DFT results

formula; space group; system; theory; remark; result; experimental value
Pb2SnS2Se; I4mm, tetragonal; +1.5% [100] uniaxial strain; MACE-MPA-0 (machine-learned potential); -; V/N 27.7 Å3/atom; -
chalcopyrite CuGaSe2; -; +3% [110] uniaxial strain; DFT-PBEsol; -; "strain energy 4.799 meV atom⁻¹; uniaxial stress σ (positive in tension) 2.405 GPa"; -
stannite-type Cu2HgGeS4; -; (001) in-plane biaxial strain of +2.25%; SevenNet-0+D3(BJ) (machine-learned potential); -; V/N 19.8 Å3/atom; unstrained Cu2HgGeS4 (I-42m): volume = 19.84 Å³/atom (diffraction)
KInCu2O4; Amm2, orthorhombic; -; DFT-PBEsol; -; E_form -0.87 eV atom⁻¹; -
BaMnO2S; P4/mmm; on the lattice of BaTiO2S; RPBE; -; "D(E) averaged from about 0.2 eV below to about 0.2 eV above EF 0.745 states/eV per atom; DOS spin polarization near EF 54.47 %; largest local magnetic moment (spin contribution) 3.320 Bohr magnetons"; -
V2Te3; R-3; -1% biaxial strain in the (0001) plane; DFT-PBEsol; -; magnetization M 0.78 Bohr magnetons per atom; -
Ni2CuAg; Amm2, orthorhombic; -; PET-OMat-S (machine-learned potential); -; "Voigt–Reuss–Hill shear modulus 40.79 GPa; E_VRH 111.9 GPa"; -
ScSbS3; -; 2D sheet; DFT-PBEsol; -; "mean NN distance 2.584 Å; z_max − z_min of the atomic positions 6.126 Å; unit cell dimension a 3.780 Å; mean Sc-site bond distance (CN = 6) 2.601 Å"; -
TiNiSi2; P4/mmm, tetragonal; +2% equibiaxial strain in (001), other strain components zero; PET-OMat-S (machine-learned potential); -; "strain energy 9.940 meV atom⁻¹; mean in-plane normal stress in the tension-positive convention 5.900 GPa"; -
ordered ZnSe0.2Te0.8; R3m, rhombohedral; -; MACE-MPA-0 (machine-learned potential); -; minimum optical phonon frequency ω_min at the Γ point (imaginary modes negative) 29.57 cm⁻¹; -
WTe2; -; 2D sheet, both in-plane lattice constants changed by -0.8%; DFT-PBE; -; ionisation energy 4.67 eV; -
ordered In0.25Ga0.75Se; P3m1, trigonal; (0001) in-plane biaxial strain of +2%; r2SCAN+rVV10; -; average electron effective mass 0.11 mₑ; -
HfSSe; -; 2D sheet; DFT (LDA); doubtful; ionisation energy 5.84 eV; -
LiScNb2O6; P4/mmm, tetragonal; -; DFT-PBE; -; D(E) averaged from about 0.2 eV below to about 0.2 eV above EF 0.564 states/eV per atom; -
LaZn3PAs2; P-6m2, hexagonal; keeping the YZn3PAs2 lattice; DFT (LDA); doubtful; D(E) averaged from about 0.2 eV below to about 0.2 eV above EF 0.020 states/eV per atom; -
MgHg3Se4; Pm; -; DFT-PBEsol; -; bulk modulus K 50 GPa; -
ZrS2; Pca21; +1.5% uniaxial strain along [100], other dimensions held; PET-OMAD-S (machine-learned potential); -; "strain energy 2.421 meV atom⁻¹; uniaxial stress σ (positive in tension) 2.636 GPa"; -
Cs2AgScF6; Fm-3m; on the lattice of Cs2AgGaF6; DFT-PBEsol; -; bulk modulus K 67 GPa; -
V2Se5; I4/mmm, tetragonal; at 6 gigapascals; DFT-r2SCAN; -; theoretical E_gap 0.00 eV; -
ZrPtGe; F-43m, cubic; -; SCAN; without LO-TO splitting; highest Γ-point phonon frequency 232 cm⁻¹; -
ZrMo5N6; C2/m; +3% biaxial strain in the (010) plane, other dimensions held; DFT-PBE; -; D(E) averaged from about 0.4 eV below to about 0.4 eV above EF 0.435 states/eV per atom; -
La2MnFeO6; P4/mmm; -; DFT-PBE; -; "D(E) averaged from about 0.2 eV below to about 0.2 eV above EF 0.310 states/eV per atom; DOS spin polarization near EF -42.88 %"; -
ordered Mg0.25Zn0.75S; P3m1, trigonal; -; DFT-PBE; -; theoretical E_gap 2.36 eV; Mg0.25Zn0.75S (alloy, P63mc): band gap = 3.95 eV (film, 300 K, optical transmission)
BiSbSe3; R3m, rhombohedral; -; PBE+D3(BJ); -; bulk modulus K 41 GPa; -